At the r2SCAN+rVV10 level, Mn₂TiSe₆ (space group C2/m, #12) shows an E_form of -0.87 eV per atom.
At the r2SCAN+U level, BaCaFeF₇ (space group P2/c, #13) shows an rms vibrational amplitude of Fe in the a direction at 298 K of 0.088 Å, an rms vibrational amplitude of Fe in the b direction at 298 K of 0.090 Å, an rms thermal displacement of Fe atoms parallel to c at 298 K of 0.081 Å, an rms vibrational amplitude of F in the a direction at 298 K of 0.126 Å, an rms vibrational amplitude of F in the b direction at 298 K of 0.130 Å and an rms thermal displacement of F atoms parallel to c at 298 K of 0.124 Å.
According to r2SCAN+rVV10, N₂O₄ (dinitrogen tetroxide) (space group P1̄, #2) has a volume per atom of 12.4 Å^3/atom. Experimentally, N2O4 (P21/c) has a volume of 13.54 Å³/atom (228 K, diffraction).
According to r2SCAN, beta-iron tetraphosphide (evaluated at temperature T = 600 K) has an a-axis phonon thermal conductivity κph of 26 W/m-K, a κL,b of 21 W/m-K and a κL,c of 19 W/m-K.
At the r2SCAN level, ferroelectric orthorhombic zirconium dioxide (remark: signs depend on the cell's orientation) shows a lattice contribution to the linear electro-optic coefficient r13 of 8.35 pm/V, a lattice contribution to the linear electro-optic coefficient r33 of -6.90 pm/V, a lattice contribution to the linear electro-optic coefficient r23 of 2.42 pm/V, a lattice contribution to the linear electro-optic coefficient r51 of 1.28 pm/V and a lattice contribution to the linear electro-optic coefficient r42 of 0.87 pm/V.
At the HSE06 + spin-orbit coupling level, negative charge carriers (e⁻) in Ag₆CrSiO₈ (space group I4₁/amd, #141) shows a thermopower at 300 K for a doping level of 1e+18 cm⁻³ of -423 μV K⁻¹, a thermopower at 300 K for a doping level of 1e+19 cm⁻³ of -230 μV K⁻¹ and a thermopower at 300 K for a doping level of 1e+20 cm⁻³ of -76 μV K⁻¹.
According to r2SCAN, ZnSiAsP (space group Cc) (at 300 K) has a 50% thermal conductivity accumulation frequency at 100 nm grain size of 73 cm^-1 and a 90% thermal conductivity accumulation frequency at 100 nm grain size of 180 cm^-1.
According to r2SCAN + spin-orbit coupling, negative charge carriers (e⁻) in Y₂RhSbO₇ (space group Imma, #74) has a thermopower at 900 K for a doping level of 1e+18 cm⁻³ of -687 μV K⁻¹, a thermopower at 900 K for a doping level of 1e+19 cm⁻³ of -492 μV K⁻¹, a thermopower at 900 K for a doping level of 1e+20 cm⁻³ of -301 μV K⁻¹ and a thermopower at 900 K for a doping level of 1e+21 cm⁻³ of -141 μV K⁻¹.
According to PBEsol on HSE06 bands, p-type carriers in anatase (titanium dioxide) (remark: The power factor isn't converged with the carriers' mesh of wavevectors) has a conductivity effective mass along a at 300 K of 2.3 m0 and an inertial (conductivity) effective mass parallel to c at 300 K of 1.2 m0.
According to r2SCAN, NaErO₂ (space group C2/c, #15) (evaluated at temperature T = 600 K) has an a-axis κph within one 100 nm crystallite of 2.0 W/m-K, a κL along b in a single 100 nm grain of 2.1 W/m-K and a c-axis κph within one 100 nm crystallite of 2.5 W/m-K.
At the HSE06 + spin-orbit coupling level, p-type carriers in triclinic ruthenium tetraphosphide shows a thermopower at 600 K for a doping level of 1e+18 cm⁻³ of 692 μV K⁻¹, a thermopower at 600 K for a doping level of 1e+19 cm⁻³ of 494 μV K⁻¹, a thermopower at 600 K for a doping level of 1e+20 cm⁻³ of 298 μV K⁻¹ and a thermopower at 600 K for a doping level of 1e+21 cm⁻³ of 117 μV K⁻¹.
At the r2SCAN level, AgZnVO4 (space group I-4) shows a highest polar longitudinal optical phonon frequency of 897 cm^-1.